First-principles data

compound; symmetry; case; theory; remark; result; experimental value
ZrTi2O; Cmmm; -; MACE-MPA-0 (machine-learned potential); -; volume per atom 14.9 A^3/atom; -
MoWN; Pmmn; -; DFT (r2SCAN); -; "density of states within about 0.4 eV of the Fermi energy 0.340 states/eV per atom; largest normal-mode wavenumber at the simulation cell's Brillouin-zone center 580.9 cm-1; mixing enthalpy with respect to Pmmn Mo2N and Pmmn W2N 9.442 meV per atom"; -
ScPS2Se2; C2, #5; -; DD-RSH-CAM; -; computed VBM–CBM gap 2.30 eV; -
CaAgSbO4; I-4, #82; -; DFT (r2SCAN); -; total (electronic + ionic) dielectric constant 8.0; -
Fe-Ga compound FeGa; Pm-3m, #221; -; DFT (PBEsol); -; volume per atom 11.6 A^3/atom; FeGa (R-3m): volume 13.33 Å³/atom (diffraction)
niobium selenide (NbSe4); P4/mcc, #124; -; SG4; -; volume per atom 21.8 A^3/atom; -
La-Cu-Ga compound LaCu2Ga3; P6/mmm, #191; -0.8% biaxial strain in the (10-10) plane; DFT (r2SCAN); without LO-TO splitting; highest optical phonon frequency at Γ 243 cm-1; -
WC-type ZrTe; -; -; DFT (PBEsol); -; "density of states within about 0.2 eV of the Fermi energy 0.144 states/eV per atom; Hill-averaged shear modulus GH 62.90 GPa; isotropic Young's modulus in the Voigt–Reuss–Hill (VRH) scheme 157.4 GPa; stiffness matrix element C11 144.5 GPa; stiffness matrix element C12 63.19 GPa; stiffness matrix element C13 89.23 GPa"; -
Hf4PtPd; P4/mmm; -2.4% uniaxial strain along [001]; DFT (PBEsol); -; softest optical mode frequency at q = 0 (negative if unstable) 61.97 cm-1; -
tantalum molybdenum oxide (Ta2MoO8); Cmm2, #35; on the lattice of V2MoO8; AM05; -; computed VBM–CBM gap 1.58 eV; -
HfPtAgCu; I-4m2; on the lattice of HfPtPdCu; DFT (PBEsol); -; "ρab (phonon-limited, 300 K) 21.09 μΩ·cm; c-axis resistivity due to electron-phonon scattering at 300 K 49.20 μΩ·cm; EPC constant λ 0.234; conduction-electron mean free path at 300 K 9.780 nm"; -
LaBiO2Te; I4mm, #107; -; PET-OMat-S (machine-learned potential); -; volume per atom 21.6 A^3/atom; -
strontium lead sulfide (SrPb3S4); Pm-3m, #221; -; PET-OMAD-S (machine-learned potential); -; "Hill-averaged shear modulus GH 27.15 GPa; isotropic Young's modulus in the Voigt–Reuss–Hill (VRH) scheme 69.70 GPa; largest normal-mode wavenumber at the simulation cell's Brillouin-zone center 204.4 cm-1; mixing enthalpy with respect to Fm-3m PbS and Fm-3m SrS -14.02 meV per atom; Poisson's ratio (Voigt–Reuss–Hill average) 0.283; polycrystalline longitudinal sound velocity 3.663 km/s"; -
Ta-Mn-Mo compound Ta8MnMo; P-1, #2; -; DFT (r2SCAN); -; longest Mn bond length in the first coordination shell 2.715 Å; -
Ga4GeSb2Te; I-42m, #121; -; HISS+SOC; -; "Hill-averaged shear modulus GH 37.99 GPa; isotropic Young's modulus in the Voigt–Reuss–Hill (VRH) scheme 93.48 GPa; stiffness matrix element C11 93.62 GPa; stiffness matrix element C12 40.00 GPa; stiffness matrix element C13 39.36 GPa; stiffness matrix element C33 95.29 GPa"; -
beryllium copper aluminum selenide (BeCuAlSe3); Cm, #8; -; PET-OMAD-S (machine-learned potential); without LO-TO splitting; highest optical phonon frequency at Γ 514 cm-1; -